We ran r²SCAN on BaLa₂ZnS₅ (I4/mcm) and found that its theoretical bandgap energy is 1.9 eV.

We ran HSE on LaNiBi (F-43m) (+1.2% [001]/[110] shear strain) and found that its theoretical bandgap energy is 0.5 eV.

We ran HSE12s+SOC on LiAgO₂ (Pmna) (at the lattice parameters of PdAgO₂) and found that its theoretical bandgap energy is 2.0 eV.

When Ga₄Al₃N₇ (R3m) (at the lattice parameters of Sc₄Al₃N₇) is calculated with HISS, the theoretical bandgap energy is 2.8 eV.

When Ti₅Cu (P4/mmm) is calculated with HSE, the theoretical bandgap energy is 0.0 eV.

When Rh₅Pt (P4/mmm) (at the lattice parameters of Pd₅Pt) is calculated with GGA-PBEsol, the theoretical bandgap energy is 0.0 eV.

When CdIr₂Ge₂ (I4/mmm) is calculated with HSE, the theoretical bandgap energy is 0.0 eV.

Experiment gives AgGaO2 (R-3m) a band gap of 2.5 eV (3-layer polytype, powder, diffuse reflectance). When delafossite AgGaO₂ (R-3m) is calculated with HSE, the theoretical bandgap energy is 2.0 eV.